At the DFT-r2SCAN level, WCo2Ir4Ga in P4/mmm shows a bulk modulus of 271 GPa.
At the DFT-PBE level, Pt5Ga3 in Cmmm shows a bulk modulus of 189 GPa.
According to DFT-r2SCAN, TiFeAlC in P4/nmm has a bulk modulus of 167 GPa.
At the DFT-r2SCAN level, Be4MoO3N2 in Pmn21 shows a bulk modulus of 219 GPa.
According to r2SCAN+rVV10, 1T-VSeS has a bulk modulus of 42 GPa.
According to DFT-r2SCAN, Nb2W7In in P4/mmm (non-spin-polarized) has a bulk modulus of 228 GPa.
According to DFT-PBE, V4C3 in R-3m has a bulk modulus of 258 GPa.
At the DFT-r2SCAN level, KSnI3 (potassium tin iodide) in Pnma shows a bulk modulus of 14 GPa.
At the DFT-r2SCAN level, HfRu9 in Pmma shows a bulk modulus of 292 GPa.
At the r2SCAN+rVV10 level, MoSi3N4F4 in P-3 shows a bulk modulus of 60 GPa.
Experiment gives EuFe2As2 (I4/mmm) a bulk modulus of 39.3 GPa (tetragonal, powder, 300 K, high-pressure XRD). At the DFT-r2SCAN level, EuFe2As2 (europium iron arsenide) in I4/mmm shows a bulk modulus of 62 GPa.
According to DFT-PBE, ScPtAuIn in F-43m has a bulk modulus of 122 GPa.